Simulation summary

Task: estimate the SevenNet-0 (machine-learned potential) result for CrMnO4 (Cmmm, orthorhombic).
Answer: mean atomic volume 9.9 Å³/atom
Measurements on CrMnO4 (Cmcm) find a volume of 12.84 Å³/atom (298 K, diffraction).

Q: What does MACE-MPA-0+D3(BJ) (machine-learned potential) give for SnBeS2 (Cm, monoclinic)?
A: The mean atomic volume is 19.9 Å³/atom.

Q: What does PET-MAD-S 1.6 (machine-learned potential) give for Mg2LaTe3F (P-6m2, hexagonal)?
A: The mean atomic volume is 25.5 Å³/atom.

Task: estimate the DFT (PBEsol) result for BaSrTi2O6 (Cm, monoclinic).
Answer: mean atomic volume 12.3 Å³/atom

Q: What does r2SCAN meta-GGA give for TlAg3Se2 (C2/m, monoclinic) ((001) plane strained biaxially by -0.8%)?
A: The mean atomic volume is 23.8 Å³/atom.

Q: What does PBE+D3(BJ) give for HfZrNbS6 (P3m1, trigonal)?
A: The mean atomic volume is 20.5 Å³/atom.

Q: What does DFT-LDA give for Zn2Ga2S5 (P-3m1, trigonal)?
A: The mean atomic volume is 16.7 Å³/atom.

Q: What does DFT (PBE) give for Fe2CoNi (Cmmm, orthorhombic)?
A: The mean atomic volume is 11.3 Å³/atom.

Q: What does revPBE give for TiWO5 (I4mm, tetragonal)?
A: The mean atomic volume is 18.0 Å³/atom.

Task: estimate the DFT (PBEsol) result for Mg4Sn2SiGeN8 (P1).
Answer: mean atomic volume 12.5 Å³/atom

Task: estimate the MACE-MPA-0 (machine-learned potential) result for ZnCdSn2O6 (R3).
Answer: mean atomic volume 12.7 Å³/atom

Task: estimate the DFT (PBEsol) result for HgZn3S3Se (P3m1, trigonal).
Answer: mean atomic volume 21.5 Å³/atom